Computed values

[r2SCAN meta-GGA] rutile VO2: elastic shear modulus = 121 GPa, E = 312 GPa
[r2SCAN meta-GGA] AgCsTe in P4/nmm: computed min. direct gap = 1.40 eV
[r2SCAN meta-GGA] BaLiP (10-13) surface in P63/mmc: specific surface energy = 0.68 J/m2
[r2SCAN meta-GGA] Pd16Nb7Ta3 in Pmmm: mass density = 11.68 g/cc, decomposition energy (negative if stable) = 22 meV/atom, cohesive energy (E_coh) = 5.57 eV per atom, Fermi-level density of states = 0.61 per eV per atom
[r²SCAN+rVV10] AgBaTeF in P4/nmm: mass density = 6.65 g/cc, decomposition energy (negative if stable) = -57 meV/atom, cohesive energy (E_coh) = 4.41 eV per atom
[r2SCAN meta-GGA] CaBaO2 in R-3m: compression modulus = 90 GPa
[r2SCAN meta-GGA] In3BiO6 in Ia-3: volume per atom = 14.1 Å³ per atom
[HSE06 hybrid DFT] MoV6Se14 in Cm: computed bandgap = 0.43 eV
[HSE06 hybrid DFT] LiOH·H2O in Ama2: computed min. direct gap = 6.73 eV
[r²SCAN+rVV10] Na2Ba3HgPo2Te2 in R-3m, neutral Po vacancy, Po-rich: E_form = 3.43 eV
[G0W0 from r²SCAN] VAlO4 in Cmcm: computed smallest direct gap from G0W0 with spin-orbit coupling = 5.57 eV, computed energy difference between the lowest direct and fundamental quasiparticle gaps (G₀W₀ including spin–orbit coupling) = 0.00 eV
[r2SCAN meta-GGA] CoFeWTaGeSi in P1: volume per atom = 14.6 Å³ per atom
[r2SCAN meta-GGA] Zr24Li11N36H in Pmm2, NM calculation: mass density = 5.44 g/cc, cohesive energy (E_coh) = 6.24 eV per atom
[r2SCAN meta-GGA] Hf2ScSrN4 in R-3m: volume per atom = 12.8 Å³ per atom
[r²SCAN+rVV10] GeSi17C18 (010) surface in Cm: electron affinity (semilocal DFT) = 3.38 eV, E_vac − E_VBM (semilocal DFT) = 6.02 eV
[r²SCAN with spin-orbit coupling] ZnMg2Rb3As3 in Pmmn: VB-edge spin splitting Δ_v from r2SCAN = 0.000 meV, linear spin-splitting coefficient at the valence band maximum (r2SCAN) = 0.00 eV Å, Rashba contribution to the spin texture at the valence band edge (r2SCAN) = 0.00 %, conduction-band-edge spin splitting calculated with r²SCAN = 0.000 meV, r²SCAN linear spin-splitting constant α_CBM = 0.00 eV Å
[r²SCAN+rVV10] AlIn2Hf4N2 in P63/mmc: E_form = -1.01 eV per atom
[RPBE] CoMoP (11-21) surface in P-62m (remark: on the CoP side of (11−21), next to Co and Mo): DFT-RPBE N2 dissociation barrier starting from the gas-phase molecule = 0.47 eV, DFT-RPBE N2 dissociation barrier relative to the adsorbed molecule = 1.07 eV, transition-state energy E_TS for dissociative adsorption of N2 with the RPBE functional = 0.47 eV, E_ads(dissociated N2, adjacent fragments, RPBE) = -1.99 eV
[HSE06 hybrid DFT] TaLi3O4 in I-43m: computed bandgap = 6.08 eV [measured: TaLi3O4 (alloy, Fm-3m): band gap 4.65 eV]
[DFT (PBEsol)] IrYSi in Pnma, compare: mixture: GGA-PBEsol atomic volume = 17.51 Å³ per atom, formation energy calculated with the PBEsol functional = -1.106 eV per atom
[r2SCAN meta-GGA] Al9Co10Mn in P21/m (remark: the magnetic order is undecided): magnetic moment per atom = 0.00 μ_B/atom
[r²SCAN+rVV10] CsTh2As2P in P-3m1: volume per atom = 31.9 Å³ per atom
[r²SCAN, against HSE06's band edges] Sr3SnS4 in I-43m, P on S's site: donor energy level below the bottom of the conduction band = 2.25 eV, dopant acceptor level above the VBM = 0.65 eV, deepest defect energy level (above the VBM or below the CBM, whichever is closer) = 0.65 eV
[the study of doping limits (r²SCAN+rVV10, against HSE06's band edges)] SnZnLi2Se4 in I-4: p-type pinning energy relative to the VBM = 0.59 eV, n-type doping limit (E_CBM − E_F) = 0.73 eV, doping limit (lesser of n-type and p-type) = 0.59 eV
[r2SCAN meta-GGA] Ir3Hf in P63/mmc: magnetic moment per atom = 0.00 μ_B/atom
[HSE06 hybrid DFT] BiSb3O6 in Pnma: computed bandgap = 3.86 eV
[r2SCAN meta-GGA] VNdO3 (010) surface in Pnma: specific surface energy = 1.47 J/m2
[r²SCAN+U] MoO3 in R3c: volume per atom = 13.3 Å³ per atom [measured: MoO3 (Pnma): volume 12.69 Å³/atom (diffraction)]
[r2SCAN meta-GGA] VLaC2 in Pnma: volume per atom = 14.0 Å³ per atom
[HSE06 hybrid DFT] Ge5Te4S in Imm2: computed min. direct gap = 0.68 eV
[r²SCAN, at 300 K with vibrations] Ti4Na2O9 in C2/m: r2SCAN volume at 300 K including vibrational effects = 11.74 Å³ per atom
[r2SCAN meta-GGA] Sn3IrBa in I4mm: magnetic moment per atom = 0.00 μ_B/atom